Crystal & Symmetry & Method & Result & measured \\
\hline
monoclinic AsSe2 & C2, #5 & Boltzmann equation in r2SCAN+D4 & fraction of the phonon thermal conductivity carried by interband tunneling at 300 K (r2SCAN BTE) 12.66 %; BTE-calculated mean phonon thermal conductivity κph at 300 K using the r²SCAN functional 0.86 W/(m·K); mode-averaged phonon linewidth normalized by frequency at 300 K in r2SCAN with van der Waals corrections 2.6 %; worst-direction phonon thermal conductivity kph at 300 K (Boltzmann transport, r2SCAN) 0.24 W/(m·K); κL,max/κL,min (r2SCAN+vdW, 300 K) 5.25 & - \\
monoclinic K2ThS3 & C2/m, #12 & Boltzmann equation in r2SCAN+rVV10 & fraction of the phonon thermal conductivity carried by interband tunneling at 300 K (r2SCAN BTE) 7.00 %; ratio of κL in the most conductive direction to that in the least conductive at 300 K (Boltzmann transport, r²SCAN) 1.75; worst-direction phonon thermal conductivity kph at 300 K (Boltzmann transport, r2SCAN) 1.52 W/(m·K); ⟨Γ/ω⟩ (phonon BTE, r2SCAN, 300 K) 2.00 %; BTE-calculated mean phonon thermal conductivity κph at 300 K using the r²SCAN functional 2.11 W/(m·K) & - \\
trigonal SrZn2P2 & P-3m1, #164 & Boltzmann equation in r2SCAN+rVV10 & fraction of the phonon thermal conductivity carried by interband tunneling at 300 K (r2SCAN BTE) 1.24 %; ratio of κL in the most conductive direction to that in the least conductive at 300 K (Boltzmann transport, r²SCAN) 1.56; worst-direction phonon thermal conductivity kph at 300 K (Boltzmann transport, r2SCAN) 6.56 W/(m·K); ⟨Γ/ω⟩ (phonon BTE, r2SCAN, 300 K) 1.97 %; average κ_lat (r2SCAN+vdW, 300 K) 9.02 W/(m·K) & - \\
monoclinic Cu2Al2Te3S & C2, #5 & Boltzmann equation in r2SCAN & fraction of the phonon thermal conductivity carried by interband tunneling at 300 K (r2SCAN BTE) 0.87 %; ratio of κL in the most conductive direction to that in the least conductive at 300 K (Boltzmann transport, r²SCAN) 1.22; worst-direction phonon thermal conductivity kph at 300 K (Boltzmann transport, r2SCAN) 6.26 W/(m·K); ⟨Γ/ω⟩ (phonon BTE, r2SCAN, 300 K) 1.81 %; κl,avg at T = 300 K (r²SCAN) 6.95 W/(m·K) & - \\
monoclinic CaTm2Te4 & P2/m, #10 & Boltzmann equation in r2SCAN & fraction of the phonon thermal conductivity carried by interband tunneling at 300 K (r2SCAN BTE) 3.05 %; ratio of κL in the most conductive direction to that in the least conductive at 300 K (Boltzmann transport, r²SCAN) 2.29; worst-direction phonon thermal conductivity kph at 300 K (Boltzmann transport, r2SCAN) 1.60 W/(m·K); mean relative phonon linewidth at 300 K (r2SCAN) 1.3 %; κl,avg at T = 300 K (r²SCAN) 2.77 W/(m·K) & - \\
monoclinic Cu2CdGeSe3S & Cm, #8 & Boltzmann equation in r2SCAN & fraction of the phonon thermal conductivity carried by interband tunneling at 300 K (r2SCAN BTE) 2.61 %; r2SCAN anisotropy ratio (max/min) of the lattice thermal conductivity κL at 300 K 1.23; lattice thermal conductivity along the least conductive direction at 300 K (r2SCAN) 3.60 W/(m·K); mean relative phonon linewidth at 300 K (r2SCAN) 3.6 %; BTE-calculated mean phonon thermal conductivity κph at 300 K using the r²SCAN functional 3.98 W/(m·K) & - \\
tetragonal Cu3Ga3SiSe8 & P-4, #81 & Boltzmann equation in r2SCAN & fraction of the phonon thermal conductivity carried by interband tunneling at 300 K (r2SCAN BTE) 2.07 %; r2SCAN anisotropy ratio (max/min) of the lattice thermal conductivity κL at 300 K 1.12; lattice thermal conductivity along the least conductive direction at 300 K (r2SCAN) 5.59 W/(m·K); mean relative phonon linewidth at 300 K (r2SCAN) 1.5 %; BTE-calculated mean phonon thermal conductivity κph at 300 K using the r²SCAN functional 5.80 W/(m·K) & - \\
rhombohedral ordered ZnTe0.5Se0.5 & R3m, #160 & Boltzmann equation in r2SCAN & fraction of the phonon thermal conductivity carried by interband tunneling at 300 K (r2SCAN BTE) 0.66 %; ratio of κL in the most conductive direction to that in the least conductive at 300 K (Boltzmann transport, r²SCAN) 1.05; worst-direction phonon thermal conductivity kph at 300 K (Boltzmann transport, r2SCAN) 10.92 W/(m·K); ⟨Γ/ω⟩ (phonon BTE, r2SCAN, 300 K) 1.05 %; BTE-calculated mean phonon thermal conductivity κph at 300 K using the r²SCAN functional 11.29 W/(m·K) & - \\
rhombohedral In6WO12 & R-3, #148 & Boltzmann equation in r2SCAN & fraction of the phonon thermal conductivity carried by interband tunneling at 300 K (r2SCAN BTE) 19.11 %; ratio of κL in the most conductive direction to that in the least conductive at 300 K (Boltzmann transport, r²SCAN) 1.26; worst-direction phonon thermal conductivity kph at 300 K (Boltzmann transport, r2SCAN) 3.23 W/(m·K); ⟨Γ/ω⟩ (phonon BTE, r2SCAN, 300 K) 3.95 %; BTE-calculated mean phonon thermal conductivity κph at 300 K using the r²SCAN functional 3.50 W/(m·K) & - \\
Bi2WO6 & Pca21 & Boltzmann equation in r2SCAN & fraction of the phonon thermal conductivity carried by interband tunneling at 300 K (r2SCAN BTE) 29.95 %; ratio of κL in the most conductive direction to that in the least conductive at 300 K (Boltzmann transport, r²SCAN) 2.00; worst-direction phonon thermal conductivity kph at 300 K (Boltzmann transport, r2SCAN) 1.21 W/(m·K); ⟨Γ/ω⟩ (phonon BTE, r2SCAN, 300 K) 4.11 %; κl,avg at T = 300 K (r²SCAN) 1.97 W/(m·K) & - \\
orthorhombic ScInS3 & Cmc21, #36 & Boltzmann equation in r2SCAN+rVV10 & fraction of the phonon thermal conductivity carried by interband tunneling at 300 K (r2SCAN BTE) 2.00 %; ratio of κL in the most conductive direction to that in the least conductive at 300 K (Boltzmann transport, r²SCAN) 5.82; worst-direction phonon thermal conductivity kph at 300 K (Boltzmann transport, r2SCAN) 1.40 W/(m·K); ⟨Γ/ω⟩ (phonon BTE, r2SCAN, 300 K) 1.80 %; average κ_lat (r2SCAN+vdW, 300 K) 5.16 W/(m·K) & - \\
rhombohedral CdGa10O16 & R3m, #160 & Boltzmann equation in r2SCAN & fraction of the phonon thermal conductivity carried by interband tunneling at 300 K (r2SCAN BTE) 11.45 %; ratio of κL in the most conductive direction to that in the least conductive at 300 K (Boltzmann transport, r²SCAN) 1.34; worst-direction phonon thermal conductivity kph at 300 K (Boltzmann transport, r2SCAN) 6.23 W/(m·K); ⟨Γ/ω⟩ (phonon BTE, r2SCAN, 300 K) 2.10 %; BTE-calculated mean phonon thermal conductivity κph at 300 K using the r²SCAN functional 6.93 W/(m·K); mean phonon thermal conductivity κph at 300 K and 20 nm grain size calculated with the r2SCAN functional 2.33 W/(m·K) & - \\
Ba4In6O13 & Iba2 & Boltzmann equation in r2SCAN & fraction of the phonon thermal conductivity carried by interband tunneling at 300 K (r2SCAN BTE) 38.22 %; mean relative phonon linewidth at 300 K (r2SCAN) 4.2 %; BTE-calculated mean phonon thermal conductivity κph at 300 K using the r²SCAN functional 1.62 W/(m·K) & - \\
chalcopyrite CdSiAs2 & I-42d & Boltzmann equation in r2SCAN & fraction of the phonon thermal conductivity carried by interband tunneling at 300 K (r2SCAN BTE) 1.52 %; ratio of κL in the most conductive direction to that in the least conductive at 300 K (Boltzmann transport, r²SCAN) 1.11; lattice thermal conductivity along the least conductive direction at 300 K (r2SCAN) 7.10 W/(m·K); ⟨Γ/ω⟩ (phonon BTE, r2SCAN, 300 K) 0.99 %; BTE-calculated mean phonon thermal conductivity κph at 300 K using the r²SCAN functional 7.66 W/(m·K) & - \\
triclinic LaVN3 & P1, #1 & Boltzmann equation in r2SCAN & fraction of the phonon thermal conductivity carried by interband tunneling at 300 K (r2SCAN BTE) 3.09 %; ratio of κL in the most conductive direction to that in the least conductive at 300 K (Boltzmann transport, r²SCAN) 1.66; worst-direction phonon thermal conductivity kph at 300 K (Boltzmann transport, r2SCAN) 5.27 W/(m·K); ⟨Γ/ω⟩ (phonon BTE, r2SCAN, 300 K) 1.54 %; BTE-calculated mean phonon thermal conductivity κph at 300 K using the r²SCAN functional 6.85 W/(m·K) & - \\
BaSrMgSb2 & Cmc21 & Boltzmann equation in r2SCAN+rVV10 & fraction of the phonon thermal conductivity carried by interband tunneling at 300 K (r2SCAN BTE) 4.34 %; ratio of κL in the most conductive direction to that in the least conductive at 300 K (Boltzmann transport, r²SCAN) 1.71; worst-direction phonon thermal conductivity kph at 300 K (Boltzmann transport, r2SCAN) 1.50 W/(m·K); ⟨Γ/ω⟩ (phonon BTE, r2SCAN, 300 K) 1.44 %; average κ_lat (r2SCAN+vdW, 300 K) 1.92 W/(m·K) & - \\
SrPrAl3O7 & Cmm2 & Boltzmann equation in r2SCAN & fraction of the phonon thermal conductivity carried by interband tunneling at 300 K (r2SCAN BTE) 17.55 %; ratio of κL in the most conductive direction to that in the least conductive at 300 K (Boltzmann transport, r²SCAN) 1.28; worst-direction phonon thermal conductivity kph at 300 K (Boltzmann transport, r2SCAN) 2.75 W/(m·K); ⟨Γ/ω⟩ (phonon BTE, r2SCAN, 300 K) 2.34 %; κl,avg at T = 300 K (r²SCAN) 3.09 W/(m·K) & - \\
triclinic InSe3 & P1, #1 & Boltzmann equation in r2SCAN+rVV10 & fraction of the phonon thermal conductivity carried by interband tunneling at 300 K (r2SCAN BTE) 5.28 %; κL,max/κL,min (r2SCAN+vdW, 300 K) 4.07; worst-direction phonon thermal conductivity kph at 300 K (Boltzmann transport, r2SCAN) 0.50 W/(m·K); mode-averaged phonon linewidth normalized by frequency at 300 K in r2SCAN with van der Waals corrections 2.2 % & - \\
Cd2ZnSe3 & Imm2 & Boltzmann equation in r2SCAN+rVV10 & fraction of the phonon thermal conductivity carried by interband tunneling at 300 K (r2SCAN BTE) 1.94 %; ratio of κL in the most conductive direction to that in the least conductive at 300 K (Boltzmann transport, r²SCAN) 1.17; worst-direction phonon thermal conductivity kph at 300 K (Boltzmann transport, r2SCAN) 4.71 W/(m·K); ⟨Γ/ω⟩ (phonon BTE, r2SCAN, 300 K) 2.32 %; average κ_lat (r2SCAN+vdW, 300 K) 5.08 W/(m·K) & Cd2ZnSe3 (alloy, P63mc): thermal conductivity 2.449 W/(m K) (295 K, photopyroelectric diffusivity and effusivity) \\
BaP4Te2 & Pnma & Boltzmann equation in r2SCAN+rVV10 & fraction of the phonon thermal conductivity carried by interband tunneling at 300 K (r2SCAN BTE) 6.73 %; ratio of κL in the most conductive direction to that in the least conductive at 300 K (Boltzmann transport, r²SCAN) 5.31; worst-direction phonon thermal conductivity kph at 300 K (Boltzmann transport, r2SCAN) 0.92 W/(m·K); ⟨Γ/ω⟩ (phonon BTE, r2SCAN, 300 K) 0.96 %; BTE-calculated mean phonon thermal conductivity κph at 300 K using the r²SCAN functional 2.24 W/(m·K) & - \\
α-gallium sesquioxide & - & Boltzmann equation in r2SCAN & fraction of the phonon thermal conductivity carried by interband tunneling at 300 K (r2SCAN BTE) 4.00 %; ratio of κL in the most conductive direction to that in the least conductive at 300 K (Boltzmann transport, r²SCAN) 1.19; worst-direction phonon thermal conductivity kph at 300 K (Boltzmann transport, r2SCAN) 14.13 W/(m·K); ⟨Γ/ω⟩ (phonon BTE, r2SCAN, 300 K) 2.00 %; κl,avg at T = 300 K (r²SCAN) 15.0 W/(m·K) & Ga2O3 (β, C2/m): thermal conductivity 0.2 W/(cm K) \\
γ-dicalcium germanate & - & Boltzmann equation in r2SCAN & fraction of the phonon thermal conductivity carried by interband tunneling at 300 K (r2SCAN BTE) 5.37 %; ratio of κL in the most conductive direction to that in the least conductive at 300 K (Boltzmann transport, r²SCAN) 1.57; worst-direction phonon thermal conductivity kph at 300 K (Boltzmann transport, r2SCAN) 5.13 W/(m·K); ⟨Γ/ω⟩ (phonon BTE, r2SCAN, 300 K) 1.56 %; BTE-calculated mean phonon thermal conductivity κph at 300 K using the r²SCAN functional 7.05 W/(m·K); mean phonon thermal conductivity κph at 300 K and 20 nm grain size calculated with the r2SCAN functional 2.75 W/(m·K) & Ca2GeO4 (cunyite, Pnma): thermal conductivity 3 W/(m K) (298 K, Cr4+-doped laser crystal) \\
trigonal BaSiTeO6 & P312, #149 & Boltzmann equation in r2SCAN & fraction of the phonon thermal conductivity carried by interband tunneling at 300 K (r2SCAN BTE) 1.89 %; ratio of κL in the most conductive direction to that in the least conductive at 300 K (Boltzmann transport, r²SCAN) 2.12; worst-direction phonon thermal conductivity kph at 300 K (Boltzmann transport, r2SCAN) 4.99 W/(m·K); ⟨Γ/ω⟩ (phonon BTE, r2SCAN, 300 K) 1.02 %; κl,avg at T = 300 K (r²SCAN) 8.7 W/(m·K) & - \\
monoclinic CuNbO3 & C2/m, #12 & Boltzmann equation in r2SCAN & fraction of the phonon thermal conductivity carried by interband tunneling at 300 K (r2SCAN BTE) 28.61 %; ratio of κL in the most conductive direction to that in the least conductive at 300 K (Boltzmann transport, r²SCAN) 2.20; lattice thermal conductivity along the least conductive direction at 300 K (r2SCAN) 1.19 W/(m·K); ⟨Γ/ω⟩ (phonon BTE, r2SCAN, 300 K) 5.95 %; BTE-calculated mean phonon thermal conductivity κph at 300 K using the r²SCAN functional 1.74 W/(m·K) & - \\
tetragonal Ga2Te5 (digallium pentatelluride) & I4/m, #87 & Boltzmann equation in r2SCAN+rVV10 & fraction of the phonon thermal conductivity carried by interband tunneling at 300 K (r2SCAN BTE) 1.52 %; κL,max/κL,min (r2SCAN+vdW, 300 K) 1.68; smallest principal value of the lattice thermal conductivity tensor at 300 K from r²SCAN with van der Waals interactions 2.54 W/(m·K); mode-averaged phonon linewidth normalized by frequency at 300 K in r2SCAN with van der Waals corrections 1.2 %; BTE-calculated mean phonon thermal conductivity κph at 300 K using the r²SCAN functional 3.12 W/(m·K) & - \\
orthorhombic FeB2 (iron diboride) & Pnma, #62 & Boltzmann equation in r2SCAN & fraction of the phonon thermal conductivity carried by interband tunneling at 300 K (r2SCAN BTE) 0.40 %; ratio of κL in the most conductive direction to that in the least conductive at 300 K (Boltzmann transport, r²SCAN) 1.13; worst-direction phonon thermal conductivity kph at 300 K (Boltzmann transport, r2SCAN) 50.58 W/(m·K); ⟨Γ/ω⟩ (phonon BTE, r2SCAN, 300 K) 0.41 %; κl,avg at T = 300 K (r²SCAN) 53.1 W/(m·K) & - \\
orthorhombic Be2PN3 & Cmc21, #36 & Boltzmann equation in r2SCAN & fraction of the phonon thermal conductivity carried by interband tunneling at 300 K (r2SCAN BTE) 0.17 %; ratio of κL in the most conductive direction to that in the least conductive at 300 K (Boltzmann transport, r²SCAN) 1.42; worst-direction phonon thermal conductivity kph at 300 K (Boltzmann transport, r2SCAN) 96.47 W/(m·K); ⟨Γ/ω⟩ (phonon BTE, r2SCAN, 300 K) 0.20 %; BTE-calculated mean phonon thermal conductivity κph at 300 K using the r²SCAN functional 114.56 W/(m·K) & - \\
monoclinic Cu2B2TeS3 & C2, #5 & Boltzmann equation in r2SCAN & fraction of the phonon thermal conductivity carried by interband tunneling at 300 K (r2SCAN BTE) 2.94 %; ratio of κL in the most conductive direction to that in the least conductive at 300 K (Boltzmann transport, r²SCAN) 1.18; worst-direction phonon thermal conductivity kph at 300 K (Boltzmann transport, r2SCAN) 4.92 W/(m·K); ⟨Γ/ω⟩ (phonon BTE, r2SCAN, 300 K) 2.34 %; κl,avg at T = 300 K (r²SCAN) 5.49 W/(m·K) & - \\
tetragonal Ga2TeS2 & I41md, #109 & Boltzmann equation in r2SCAN+rVV10 & fraction of the phonon thermal conductivity carried by interband tunneling at 300 K (r2SCAN BTE) 1.85 %; ratio of κL in the most conductive direction to that in the least conductive at 300 K (Boltzmann transport, r²SCAN) 1.06; worst-direction phonon thermal conductivity kph at 300 K (Boltzmann transport, r2SCAN) 4.41 W/(m·K); ⟨Γ/ω⟩ (phonon BTE, r2SCAN, 300 K) 1.08 %; BTE-calculated mean phonon thermal conductivity κph at 300 K using the r²SCAN functional 4.50 W/(m·K) & - \\
orthorhombic KCuS & Pnma, #62 & Boltzmann equation in r2SCAN & fraction of the phonon thermal conductivity carried by interband tunneling at 300 K (r2SCAN BTE) 8.01 %; ratio of κL in the most conductive direction to that in the least conductive at 300 K (Boltzmann transport, r²SCAN) 2.36; worst-direction phonon thermal conductivity kph at 300 K (Boltzmann transport, r2SCAN) 1.12 W/(m·K); ⟨Γ/ω⟩ (phonon BTE, r2SCAN, 300 K) 3.87 %; BTE-calculated mean phonon thermal conductivity κph at 300 K using the r²SCAN functional 1.67 W/(m·K) & - \\
rhombohedral Ca3UO6 (tricalcium uranate) & R-3, #148 & Boltzmann equation in r2SCAN & fraction of the phonon thermal conductivity carried by interband tunneling at 300 K (r2SCAN BTE) 6.84 %; ratio of κL in the most conductive direction to that in the least conductive at 300 K (Boltzmann transport, r²SCAN) 1.05; lattice thermal conductivity along the least conductive direction at 300 K (r2SCAN) 6.00 W/(m·K); ⟨Γ/ω⟩ (phonon BTE, r2SCAN, 300 K) 1.63 %; BTE-calculated mean phonon thermal conductivity κph at 300 K using the r²SCAN functional 6.20 W/(m·K) & - \\
SbO(AsO4) & P212121 & Boltzmann equation in r2SCAN & fraction of the phonon thermal conductivity carried by interband tunneling at 300 K (r2SCAN BTE) 4.30 %; ratio of κL in the most conductive direction to that in the least conductive at 300 K (Boltzmann transport, r²SCAN) 2.42; worst-direction phonon thermal conductivity kph at 300 K (Boltzmann transport, r2SCAN) 3.82 W/(m·K); ⟨Γ/ω⟩ (phonon BTE, r2SCAN, 300 K) 1.31 %; κl,avg at T = 300 K (r²SCAN) 6.06 W/(m·K) & - \\